formula, symmetry, case, functional, remark, result, experiment
MoAl, Cm, on the lattice of VAl, HISS, -, calculated band gap 0.00 eV, -
Sr2PdPtBi2, "Pc, monoclinic", -, SOGGA, -, calculated band gap 0.00 eV, -
NaAuS2, "C2/m, monoclinic", -, TM, -, calculated band gap 0.64 eV, -
GaAl2N3, I4/mmm, -, ωB97X, -, calculated band gap 8.97 eV, "GaAl2N3 (alloy, P63mc): band gap 4.87 eV (film, optical transmittance and reflectance)"
CaZnCdGaAl, C2, -, DFT (PBEsol), -, average volume per atom 20.1 Å^3/atom, -
Mg2Pd3Sb, P-3m1, -, DFT (r2SCAN), -, intrinsic resistivity at 300 K 17.4 uOhm cm, -
La3ZnIn2, "P4/mmm, tetragonal", -, WC, without LO-TO splitting, highest Γ-point phonon frequency 132 cm^-1, -
CdSnBr6, "R-3, rhombohedral", -, BEEF-vdW, -, c13 13.80 GPa; c33 39.19 GPa; c44 10.18 GPa; νH 0.285; aggregate compressional wave velocity VP 2.636 km/s; vt (polycrystal) 1.446 km/s, -
NbTi2Mo3, "Amm2, orthorhombic", -, DFT (r2SCAN), -, ρ 8.167 g/cm^3; mean nearest-neighbour (NN) spacing 2.675 Å; a 3.167 Å; cell length b 4.607 Å; lattice parameter c 13.28 Å; average first-shell bond length around the Ti site 2.881 Å, -
Cs6OSe2, P-3m1, -, hybrid DFT (HSE06), -, calculated min. direct gap 2.887 eV, -
KInO2, "P63/mmc, hexagonal", -, AM05, doubtful: it includes the strain energy of another functional's geometry, ΔEf -1.53 eV/atom, -
VNb2Rh3, P4/mmm, -, SevenNet-l3i5 (machine-learned potential), -, frequency of the lowest Γ-point optical mode (negative values denote imaginary frequencies) 71.71 cm^-1, -
MnPd2PtO6, "Cmmm, orthorhombic", "(001) biaxial strain, ε = +0.75%", MACE-MPA-0 (machine-learned potential), -, energy relative to the unstrained structure 1.023 meV/atom; avg. in-plane stress (+ = tension) 1.870 GPa, -
Li3PTeSe3, "Cm, monoclinic", "(100) biaxial strain, ε = -0.75%", rev-vdW-DF2, -, calculated min. direct gap 1.656 eV, -
InAlTe3, "P21/m, monoclinic", "[010], [001] shear strain component = +3.6%", r²SCAN+D3(BJ), -, calculated min. direct gap 0.881 eV, -
titanium disulphide, "Pbca, orthorhombic", -, DFT (PBEsol), without LO-TO splitting, highest Γ-point phonon frequency 417 cm^-1, -
YPb2, "Cmcm, orthorhombic", "(100) biaxial strain, ε = -1.5%", DFT (r2SCAN), -, average volume per atom 28.0 Å^3/atom, unstrained YPb2 (Cmcm): volume 27.77 Å³/atom (diffraction)
TaNbWC2, "P2/m, monoclinic", -, DFT (PBEsol), -, density of states within about 0.4 eV of the Fermi energy 0.459 states/eV per atom; Voigt–Reuss–Hill shear modulus 149.4 GPa; E_Hill 384.8 GPa; maximum phonon frequency at Γ (simulation cell) 673.8 cm^-1; mixing energy relative to TaNb2C2 and TaW2C2 in the R-3m structure -8.403 meV/atom; νH 0.288, -
Cu2SiS3, "Cmc21, orthorhombic", under uniaxial strain of +2% in the [100] direction, DFT-LDA, -, energy relative to the unstrained structure 2.484 meV/atom; applied uniaxial stress (σ > 0 for tension) 2.380 GPa, -
RhPt3, "Pm-3m, cubic", -, hybrid DFT (HSE06), -, average volume per atom 14.7 Å^3/atom, -
ScHf4Ti, "Amm2, orthorhombic", "(100) biaxial strain, ε = +1.2%", hybrid DFT (HSE06), -, density of states within about 0.2 eV of the Fermi energy 0.508 states/eV per atom; energy relative to the unstrained structure 4.178 meV/atom; avg. in-plane stress (+ = tension) 2.433 GPa, -
H4SnNCl3, "R3, rhombohedral", -, HSE06+D3, without LO-TO splitting, highest Γ-point phonon frequency 3469 cm^-1, -
Ta6Cd3Ag, Amm2, -, r²SCAN+SOC, -, density of states within about 0.2 eV of the Fermi energy 0.472 states/eV per atom, -
tantalum digermanide, "I4/mmm, tetragonal", -, DFT (r2SCAN), -, frequency of the lowest Γ-point optical mode (negative values denote imaginary frequencies) 163.5 cm^-1, -